Hf4SnB2Te (P-6m2) was studied in r2SCAN meta-GGA, where its volume equals 18.7 Å³ per atom. When NaInS2 (R-3m) is measured, the volume is 20.76 Å³/atom (diffraction). NaInS2 (P2/m) was studied in r²SCAN+rVV10, where its volume equals 20.5 Å³ per atom. Within r²SCAN+rVV10, Yb2Mg(BO3)2 (R-3m) is found to have a volume of 10.5 Å³ per atom. CaCu2Ga (P63/mmc) was studied in r2SCAN meta-GGA, where its volume equals 18.8 Å³ per atom. Within r2SCAN meta-GGA, Rb7Pd4O8 (C2/m) is found to have a volume of 19.3 Å³ per atom. Within r²SCAN+rVV10, CaSnP2Se6 (P21) is found to have a volume of 25.1 Å³ per atom. Within r²SCANh, LiMg2AlSe4 (Pmn21) is found to have a volume of 24.8 Å³ per atom. Cs2AgNiF6 (Cmcm) was studied in r²SCAN+U, where its volume equals 16.3 Å³ per atom. Within r²SCAN+U, Mn2WF7 (C2/m) is found to have a volume of 15.5 Å³ per atom. Within HSE06 hybrid DFT, Li2ZnB2O5 (P1) is found to have a volume of 9.5 Å³ per atom. CaMn4Zn4Ge4 (Imm2) was studied in r2SCAN meta-GGA, where its volume equals 16.1 Å³ per atom. Tl6ThI10 (C2/m) was studied in r2SCAN meta-GGA, where its volume equals 49.3 Å³ per atom. Within r²SCAN+rVV10, Sr4FeO5 (Cmcm) is found to have a volume of 16.1 Å³ per atom. Within r2SCAN meta-GGA, ZrNiGa (P63/mmc) is found to have a volume of 15.9 Å³ per atom. Within r2SCAN meta-GGA, Ti3AuN (Pm-3m) is found to have a volume of 13.9 Å³ per atom. Within r2SCAN meta-GGA, YOsGa2 (Cmcm) is found to have a volume of 18.4 Å³ per atom. Hf2Ni3Si4 (Cmce) was studied in r2SCAN meta-GGA, where its volume equals 13.3 Å³ per atom. ZrV2H5 (R3) was studied in r2SCAN meta-GGA, where its volume equals 7.6 Å³ per atom. Within r²SCAN+rVV10, GaCrS2 (R3m) is found to have a volume of 18.3 Å³ per atom. Ba2OsO6 (P-3m1) was studied in DFT (PBE), where its volume equals 14.7 Å³ per atom. CaTi(BO3)2 (R-3) was studied in r2SCAN meta-GGA, where its volume equals 10.4 Å³ per atom. Within r²SCAN+rVV10, PbBi2O4 (Cmcm) is found to have a volume of 17.4 Å³ per atom. Within r²SCAN+rVV10, NaTl3Be2F8 (P-3m1) is found to have a volume of 14.7 Å³ per atom. PaIrSn (F-43m) was studied in r²SCAN+rVV10, where its volume equals 23.6 Å³ per atom. CsRu2O5F (Imma) was studied in r2SCAN meta-GGA, where its volume equals 14.7 Å³ per atom. BNT (P4mm) was studied in r²SCAN+rVV10, where its volume equals 12.2 Å³ per atom. Within DFT (PBE), FeCoSi2 (P21) is found to have a volume of 11.0 Å³ per atom. Within r²SCAN+rVV10, LuYO2I2 (Pmma) is found to have a volume of 23.1 Å³ per atom. In the lab, KZnAs (P63/mmc) shows a volume of 26.43 Å³/atom (diffraction). KZnAs (P-6m2) was studied in DFT (PBE), where its volume equals 27.4 Å³ per atom. (SeS7)2(I2) (P-1) was studied in r²SCAN+D4, where its volume equals 30.2 Å³ per atom. Within r²SCAN+D4, N2S4O4 (P-1) (spin-unpolarized) is found to have a volume of 14.7 Å³ per atom. La4P3 (I-43d) was studied in DFT (PBEsol), where its volume equals 25.0 Å³ per atom.